Formula  Symmetry  Case  Method  Remark  Result  observed
In<sub>3</sub>SiSn<sub>4</sub>  Cmmm  -  r2SCAN-L  doubtful: the k-mesh, or the interpolation on it, may be too coarse  density of states within about 0.2 eV of the Fermi energy 0.448 states/eV per atom  -
C<sub>5</sub>H<sub>6</sub>N<sub>2</sub>O<sub>5</sub>  P-1  under an applied pressure of 6 GPa  rVV10  -  V/N 7.4 Å³ per atom  C5H6N2O5 (P-1) at ambient pressure: volume 9.51 Å³/atom (298 K, diffraction)
SnBrI  Pnma  -  DD-PBE0  -  calculated band gap 3.17 eV  -
Pt<sub>2</sub>Si<sub>3</sub>  P6<sub>3</sub>/mmc  under an applied pressure of 12 GPa  LAK  -  V/N 15.1 Å³ per atom  -
epsilon-Au<sub>3</sub>In  -  (001) in-plane biaxial strain of +2.25%  r2SCAN  -  density of states within about 0.2 eV of the Fermi energy 0.311 states/eV per atom; ⟨σ<sub>∥</sub>⟩ (tension positive) 1.780 GPa  -
TlNiAlF<sub>6</sub>  P312  (0001) in-plane biaxial strain of +2.4%  MACE-MPA-0 (machine-learned potential)  -  strain energy 6.413 meV/atom; ⟨σ<sub>∥</sub>⟩ (tension positive) 2.609 GPa  -
Hf<sub>6</sub>CrSn<sub>2</sub>  P-62m  -  MACE-MPA-0 (machine-learned potential)  -  wavenumber of the lowest-lying optical phonon at the Brillouin zone centre (negative if imaginary) 61.85 cm⁻¹  -
PdCu  Pmmn  -  HSE06  -  calculated band gap 0.00 eV  PdCu (Pm-3m): band gap 0 eV (metallic, no gap)
rutile TaO2  P42/mnm  -  r2SCAN  -  crystallographic density D<sub>x</sub> 10.02 g/cc; mean nearest-neighbour (NN) spacing 2.001 angstrom; lattice constant a 4.974 angstrom; cell parameter along the c axis 2.852 angstrom; average nearest-neighbor distance at the 6-coordinate Ta site 2.055 angstrom  density 10 g/cm³ (tetragonal, 298 K), a = 4.709, c = 3.065 Å (tetragonal)
TeSe<sub>3</sub>O  P1  (001) in-plane biaxial strain of +3%  HSE06  -  calculated band gap 1.82 eV  -
La<sub>3</sub>ScPt<sub>4</sub>  P4/mmm  -  PBEsol+SOC  doubtful  density of states within about 0.2 eV of the Fermi energy 0.729 states/eV per atom  -
Hf6ZnBi2  P-62m  -  HSE06  -  density of states within about 0.2 eV of the Fermi energy 0.344 states/eV per atom; G<sub>VRH</sub> 63.04 GPa; Hill-averaged Young's modulus 159.8 GPa; elastic stiffness c11 206.9 GPa; elastic stiffness c12 82.65 GPa; elastic stiffness c13 77.70 GPa  -
trirutile nickel tantalate  -  -  HSE06  -  calculated band gap 4.19 eV  -
SrRhH<sub>6</sub>  R-3m  -  HSE06  -  density of states within about 0.2 eV of the Fermi energy 0.303 states/eV per atom  -
Na₂ScRuO₆  P4/mmm, #123  ordered, space group P4/mmm, 33% unlike pairs  r2SCAN  -  maximum local spin moment 0.385 μB; total-energy difference E − E(ordered Fm-3m) 156.4 meV/atom  -
MgScInSiO<sub>6</sub>  R3  -  BEEF-vdW  -  conduction-band effective mass 0.42 m_0  -
Pb<sub>3</sub>ZnS<sub>4</sub>  Pmm2  -  r2SCAN  -  crystallographic density D<sub>x</sub> 6.628 g/cc; mean nearest-neighbour (NN) spacing 2.589 angstrom; lattice constant a 4.117 angstrom; b 11.38 angstrom; cell parameter along the c axis 4.358 angstrom; average nearest-neighbor distance at the 4-coordinate Zn site 2.428 angstrom  -
CoPtNi<sub>6</sub>Si<sub>8</sub>  Pm  (001) in-plane biaxial strain of -2%  r2SCAN  -  calculated band gap 0.00 eV  -
PbBeZn2Se4  P3m1  -  r2SCAN  -  V/N 24.4 Å³ per atom  -
YAsTe  Pnma  [001]–[100] shear strain: +1.5%  r2SCAN  doubtful: the cells may differ in a second way, such as a distortion that only some of them made, so their differences needn't come from the stated change  spectral reflectance at 589 nm 40.24 %; optical constant n at 589 nm 3.562; extinction coefficient at 589 nm 1.741; optical constant n at 193 nm 1.418; extinction coefficient at 193 nm 2.208  -
Sr<sub>2</sub>La<sub>2</sub>ZnW<sub>2</sub>O<sub>12</sub>  R-3m  -  PBEsol  -  V/N 12.5 Å³ per atom  -
CrInTe<sub>4</sub>  P2/m  -1.5% [010] uniaxial strain  HSE06  -  maximum local spin moment 3.358 μB; tension-positive uniaxial stress -1.173 GPa  -
InGa<sub>2</sub>Al<sub>4</sub>P<sub>7</sub>  Imm2  -  PBEsol  -  V/N 21.0 Å³ per atom  -
In<sub>3</sub>GaBSb<sub>5</sub>  R3m  -3% axial strain along [0001] at fixed cross-section  PBEsol  -  density of states within about 0.2 eV of the Fermi energy 0.098 states/eV per atom; strain energy 9.323 meV/atom; tension-positive uniaxial stress -3.311 GPa  -
ZrSnPtSe<sub>6</sub>  P3m1  (0001) in-plane biaxial strain of +2%  HSE06+D3  -  calculated band gap 0.50 eV  -
Ti<sub>3</sub>SnN  Cmcm  -  MACE-MPA-0 (machine-learned potential)  -  bulk modulus B<sub>0</sub> 144 GPa  -
KInBr<sub>3</sub>  R3  constrained to the KInCl<sub>3</sub> lattice  WC  -  orientationally averaged effective hole mass (harmonic average) 0.807 m_0  -
ScLu<sub>5</sub>N<sub>6</sub>  C2/m  -  HSE06  doubtful  conduction-band effective mass 0.19 m_0  -
Al<sub>4</sub>BAs<sub>3</sub>Sb<sub>2</sub>  Cm  -  MACE-MPA-0 (machine-learned potential)  without LO-TO splitting  highest optical phonon frequency at Γ 449 cm⁻¹  -
Pd<sub>2</sub>AgSn  Pmmm  -  PBEsol  -  calculated band gap 0.00 eV  -
AlGaS<sub>2</sub>Se  Cmc2<sub>1</sub>  (010) in-plane biaxial strain of +1.6%  HSE06+D3  -  calculated band gap 3.15 eV  -
LaIrAs  I4<sub>1</sub>md  -4.5% [100] uniaxial strain  v2-sregTM  doubtful: the average over energy may be far from the value at the Fermi level itself, and can even change the other way  density of states within about 0.2 eV of the Fermi energy 0.540 states/eV per atom  -